Calculated properties

PbPtCo$_2$O$_4$ (P2/m, #10) by DFT-PBEsol → lattice constant a 4.929 Å, cell parameter along the b axis 2.916 Å, lattice parameter c 6.482 Å, crystallographic density D$_x$ 10.75 g/cm³, ⟨d$_{NN}$⟩ 1.966 Å, conventional-cell β 104.4 deg
Al$_2$SeS (P3m1, #156), biaxial ε$_∥$ = +1.6%, (0001) plane by PET-MAD-S 1.6+D3(BJ) (machine-learned potential) → atomic volume 24 Å3/atom
cubic ZrO2 (Fm-3m), at 6 GPa by DFT-PBE → theoretical E$_g$^dir 3.834 eV [experiment: ZrO2 (monoclinic, P21/c) at ambient pressure: smallest direct gap 5.3 eV (electron energy loss spectroscopy)]
rock-salt MgSe (Fm-3m) by DFT-PBE → harmonic mean of the directional hole effective masses 0.349 m0
VNi3Si4 (Pm) by DFT-PBEsol → ΔH$_f$ -0.5 eV per atom
Fe$_2$Pt$_2$PdNi (Cm, #8), uniaxial [100] strain of +1.2% by DFT (LDA) → magnetization M 1.2 μ_B/atom
Mg$_{14}$AlSb (P$\bar{6}$m2, #187), biaxial ε$_∥$ = -2.4%, (10$\bar{1}$0) plane by BLYP → mean in-plane stress (negative in compression) -1.563 GPa
Th2N2Te (I4/mmm) by DFT (r2SCAN) → harmonic mean of the directional hole effective masses 0.380 m0